At the PBEsol level, Sr2CuInO3Se (space group No. 129) (remark: without LO-TO splitting) shows a highest-frequency Γ mode without LO–TO splitting of 623 cm⁻¹.
According to MACE-MPA-0 (machine-learned potential), CaAuAl6 (space group No. 123) (remark: without LO-TO splitting) has a highest-frequency Γ mode without LO–TO splitting of 361 cm⁻¹.
At the PBEsol level, B19 MoRh (+3% shear strain between [100] and [001]) (remark: without LO-TO splitting) shows a highest-frequency Γ mode without LO–TO splitting of 232 cm⁻¹.
At the MACE-MPA-0 (machine-learned potential) level, Al4TiSnO10 (space group Amm2) (remark: without LO-TO splitting) shows a highest-frequency Γ mode without LO–TO splitting of 826 cm⁻¹.
According to rVV10, Ti2Hg (space group I4/mmm) (remark: without LO-TO splitting) has a highest-frequency Γ mode without LO–TO splitting of 246 cm⁻¹.
According to SevenNet-l3i5 (machine-learned potential), MoRh2 (space group Cmcm) (remark: without LO-TO splitting) has a highest-frequency Γ mode without LO–TO splitting of 200 cm⁻¹.
According to HSE06, rock-salt InN (space group No. 225) (-1% uniaxial strain along [111]) (remark: without LO-TO splitting) has a highest-frequency Γ mode without LO–TO splitting of 286 cm⁻¹. Measurements on InN (F-43m) find a highest zone-centre phonon of 457 cm⁻¹ (film, Raman scattering).
At the HSE06+D3 level, SO2 (space group No. 4) (remark: without LO-TO splitting) shows a highest-frequency Γ mode without LO–TO splitting of 1354 cm⁻¹. When SO2 (Aea2) is measured, the highest zone-centre phonon is 1322 cm⁻¹ (infrared absorption).
According to PET-OMat-S (machine-learned potential), Pb3Hg2Se3Te2 (space group No. 8) (on the lattice of Cd3Hg2Se3Te2) (remark: without LO-TO splitting) has a highest-frequency Γ mode without LO–TO splitting of 171 cm⁻¹.
At the PBEsol level, SrCa4O5 (space group No. 12) (+1.6% biaxial strain in the (001) plane) (remark: without LO-TO splitting) shows a highest-frequency Γ mode without LO–TO splitting of 463 cm⁻¹.
At the rigid-ion Morse (force field) level, TiSiO4 (space group No. 65) (remark: without LO-TO splitting) shows a highest-frequency Γ mode without LO–TO splitting of 953 cm⁻¹.
At the PET-OMAD-S+D3(BJ) (machine-learned potential) level, Ga4TeSeS2 (space group No. 8) (+2% biaxial strain in the (100) plane) (remark: without LO-TO splitting) shows a highest-frequency Γ mode without LO–TO splitting of 328 cm⁻¹.
According to PBEsol, NiTe2 (space group Pnnm) (remark: without LO-TO splitting) has a highest-frequency Γ mode without LO–TO splitting of 204 cm⁻¹.
According to PET-OMAD-S (machine-learned potential), CdCu6In (space group P-6m2) (remark: without LO-TO splitting) has a highest-frequency Γ mode without LO–TO splitting of 227 cm⁻¹.
At the r²SCAN level, Ir3Zn (space group No. 187) (on the lattice of Co3Zn) (remark: without LO-TO splitting) shows a highest-frequency Γ mode without LO–TO splitting of 385 cm⁻¹.
At the r²SCAN level, Ag2NbAsO6 (space group No. 2) (remark: without LO-TO splitting) shows a highest-frequency Γ mode without LO–TO splitting of 901 cm⁻¹.
According to r²SCAN, anti-B-sesquioxide-type Mg3N2 (remark: without LO-TO splitting) has a highest-frequency Γ mode without LO–TO splitting of 687 cm⁻¹.
According to PET-OMAD-S (machine-learned potential), ZrCuSn (space group No. 186) (remark: without LO-TO splitting) has a highest-frequency Γ mode without LO–TO splitting of 216 cm⁻¹.
According to PBEsol, Mg2HgZn2S5 (space group No. 160) (remark: without LO-TO splitting) has a highest-frequency Γ mode without LO–TO splitting of 388 cm⁻¹.
At the r²SCAN+D3(BJ) level, SnPtS2Te2 (space group No. 156) (+2% biaxial strain in the (0001) plane, other dimensions held) (remark: without LO-TO splitting) shows a highest-frequency Γ mode without LO–TO splitting of 292 cm⁻¹.
According to PBEsol, Ba3Zn2 (space group P-3m1) (remark: without LO-TO splitting) has a highest-frequency Γ mode without LO–TO splitting of 107 cm⁻¹.
At the PBEsol level, GeSi4 (space group I-4m2) (at 0.5 GPa) (remark: without LO-TO splitting) shows a highest-frequency Γ mode without LO–TO splitting of 496 cm⁻¹.
At the HSE06 level, ZrZnAl2 (space group No. 123) (remark: without LO-TO splitting) shows a highest-frequency Γ mode without LO–TO splitting of 328 cm⁻¹.
At the PBEsol level, RbMgCsF4 (space group No. 107) (on the lattice of RbMgTlF4) (remark: without LO-TO splitting) shows a highest-frequency Γ mode without LO–TO splitting of 441 cm⁻¹.